With r2SCAN+rVV10, we obtain for wurtzite GaN alloyed with B at 4.17% of the cation sites ((0001)-oriented film at +2% biaxial strain, single Ga₄₆B₂N₄₈ special quasirandom structure) (remark: not checked against measurements) an a-axis lattice constant of 3.214 Å and a lattice constant c of 5.085 Å.
With DFT-LDA, we obtain for wurtzite AlN with Sr on 25% of the cation sites and Ti on 25% of the cation sites (stress-free, one quasi-random Al24Sr12Ti12N48 cell) (remark: not checked against measurements) an a-axis lattice constant of 3.345 Å and a lattice constant c of 5.168 Å.
With DFT (PBEsol), we obtain for HfO₂:Ca (Pca2₁, 3.12% cation-site substitution, 1.56% of O sites vacant for charge balance) ((001)-oriented film at -3% biaxial strain, single Hf₃₁CaO₆₃ special quasirandom structure) (remark: not checked against measurements) an a-axis lattice constant of 5.075 Å, a cell length b of 4.870 Å and a lattice constant c of 5.170 Å.
Calculations on wurtzite GaN:Sc with 25% cation substitution and Sc columns running along the c axis (no external stress, supercell composition Ga₃₆Sc₁₂N₄₈) with HSE06 hybrid DFT yield an a-axis lattice constant of 3.274 Å and a lattice constant c of 5.198 Å.
With r2SCAN meta-GGA, we obtain for wurtzite AlN with compensating vacancies on 2.08% of the cation sites and compensating vacancies on 2.08% of the N sites (stress-free, Al47N47 cell) an a-axis lattice constant of 3.119 Å and a lattice constant c of 4.985 Å.
Calculations on Hf₀.₅Zr₀.₅O₂:Ge (Pca2₁, Ge on 18.8% of cation sites) (fully relaxed, single Hf₁₃Zr₁₃Ge₆O₆₄ SQS) with DFT (PBEsol) (remark: not checked against measurements; the polar phase is strongly distorted) yield an a-axis lattice constant of 5.339 Å, a cell length b of 4.953 Å and a lattice constant c of 5.029 Å.
With DFT (PBEsol), we obtain for layered hexagonal (held flat) GaN with Sc on 41.7% of the cation sites (clamped to the wurtzite phase's (0001) plane at +3% biaxial strain, one quasi-random Ga28Sc20N48 cell) (remark: not checked against measurements) an a-axis lattice constant of 3.431 Å and a lattice constant c of 4.588 Å.
Calculations on LiPtGa₂ (space group Fm3̄m) with r2SCAN meta-GGA yield a cell parameter a of 6.103 Å. When LiPtGa2 (Fm-3m) is measured, a = 6.055 Å (filled CaF2 type).
With DFT-LDA, we obtain for polar orthorhombic (Pca21) Hf0.5Zr0.5O2 with Ga on 6.25% of the cation sites and compensating vacancies on 1.56% of the O sites ((111) film at +2% biaxial strain, one quasi-random Hf15Zr15Ga2O63 cell) (remark: not checked against measurements) an a-axis lattice constant of 5.234 Å, a cell length b of 5.016 Å and a lattice constant c of 5.037 Å.
Calculations on Sr-substituted ZnO in the layered hexagonal phase, kept flat, with Sr at 8.33% cation-site occupancy (fully relaxed, single Zn₄₄Sr₄O₄₈ SQS) with DFT-LDA (remark: not checked against measurements) yield an a-axis lattice constant of 3.429 Å and a lattice constant c of 4.498 Å.
Calculations on layered hexagonal (held flat) ZnO with Mg on 66.7% of the cation sites (clamped to the wurtzite phase's (0001) plane at +1% biaxial strain, one quasi-random Mg32Zn16O48 cell) with r2SCAN+rVV10 (remark: not checked against measurements) yield an a-axis lattice constant of 3.290 Å and a lattice constant c of 4.445 Å.
With HSE06 hybrid DFT, we obtain for wurtzite Al₀.₆₇Sc₀.₃₃N:Hf with 6.25% cation-site substitution and 2.08% of cation sites vacant for charge compensation (fully relaxed, single Al₂₈Sc₁₆Hf₃N₄₈ SQS) (remark: not checked against measurements) an a-axis lattice constant of 3.313 Å and a lattice constant c of 4.947 Å.
Calculations on B2 RhZn with DFT (PBEsol) yield a cell parameter a of 2.9734 Å. When it is measured, a = 3.009 Å (X-ray diffraction).
Calculations on a periodic stack of TiO₂ and GeO₂ (100) layers sharing one rutile lattice (alternating 1 and 3 cation planes, zero stress, space group P2/m, ideal rutile axes) with DFT-LDA (remark: not checked against measurements) yield an a-axis lattice constant of 4.438 Å, a unit-cell dimension b of 4.436 Å, a lattice parameter c of 2.870 Å, a Vf.u. of 28.25 Å3 and a largest cell-angle deviation Δθ_max from 90° of 0.1 degrees.
Calculations on Y₂Rh₃Ge (space group R3̄m) with r2SCAN meta-GGA yield a cell parameter a of 5.5703 Å and a lattice parameter c of 11.826 Å. In the lab, it shows a = 5.552, c = 11.82 Å (X-ray diffraction).
Calculations on wurtzite GaN with Zn on 6.25% of the cation sites and compensating vacancies on 2.08% of the N sites (fully relaxed, single Ga₄₅Zn₃N₄₇ SQS) with HSE06 hybrid DFT (remark: not checked against measurements) yield an a-axis lattice constant of 3.199 Å and a lattice constant c of 5.193 Å.
With r2SCAN meta-GGA, we obtain for V3B4 (space group Immm) a cell parameter a of 2.9674 Å, a unit cell dimension b of 3.0253 Å and a lattice parameter c of 13.152 Å. Experimentally, it has a = 2.986, b = 3.03, c = 13.18 Å (diffraction, on the paper's own axes).
Calculations on the 180° domain wall parallel to (213̄0) in Al₀.₉₁₇Sc₀.₀₈₃N (wurtzite, P6_3mc) (IDB* model, kink interval 2½ cells, step mechanism: kink motion, random configurations: 1, sites: 216) with r2SCAN+rVV10 yield an a-axis length of the single-domain crystal of 3.139 Å and a single-domain lattice parameter c of 4.996 Å.
Calculations on rock salt Al0.67Sc0.33N with Y on 8.33% of the cation sites (stress-free, one quasi-random Al28Sc16Y4N48 cell) with DFT-LDA (remark: not checked against measurements) yield an a-axis lattice constant of 4.259 Å.
Calculations on HfO₂:Mg (Pca2₁, 3.12% cation-site substitution, 1.56% of O sites vacant for charge balance) ((111)-oriented film at 0% biaxial strain, single Hf₃₁MgO₆₃ special quasirandom structure) with r2SCAN meta-GGA (remark: not checked against measurements) yield an a-axis lattice constant of 5.241 Å, a cell length b of 5.033 Å and a lattice constant c of 5.068 Å.
Calculations on SrHfO₃ (perovskite, 8 f.u.) with Al-for-Hf substitution (×2) and O vacancy (×1) (lowest arrangement found, stress-free, space group Amm2, pseudocubic axes a ≤ b ≤ c) with DFT-LDA (remark: not checked against measurements) yield an a-axis lattice constant of 3.963 Å, a unit-cell dimension b of 3.963 Å, a lattice parameter c of 3.990 Å, a Vf.u. of 62.66 Å3, an avg. ∠M–X–M (X = anion linking MX₆ octahedra) of 159.0 degrees and a largest cell-angle deviation Δθ_max from 90° of 0.1 degrees.
Calculations on ZrO₂:Ti (Pca2₁, Ti on 6.25% of cation sites) ((001)-oriented film at +2% biaxial strain, single Zr₃₀Ti₂O₆₄ special quasirandom structure) with r2SCAN meta-GGA (remark: not checked against measurements) yield an a-axis lattice constant of 5.394 Å, a cell length b of 5.154 Å and a lattice constant c of 5.037 Å.
With DFT (PBEsol), we obtain for rutile TiO₂ with 1 Ti replaced by Al and 1 interstitial hydrogen in a supercell of 8 formula units (most stable ordering in the search, (110) layer under 0% equibiaxial strain, P1 phase, a ≤ b along the ideal rutile axes) (remark: not checked against measurements) an a-axis lattice constant of 4.526 Å, a unit-cell dimension b of 4.648 Å, a lattice parameter c of 2.935 Å, a Vf.u. of 30.87 Å3 and a largest cell-angle deviation Δθ_max from 90° of 0.8 degrees.
Calculations on wurtzite AlN alloyed with La at 16.7% of the cation sites ((0001)-oriented film at -3% biaxial strain, single Al₄₀La₈N₄₈ special quasirandom structure) with DFT (PBEsol) (remark: not checked against measurements) yield an a-axis lattice constant of 3.153 Å and a lattice constant c of 5.299 Å.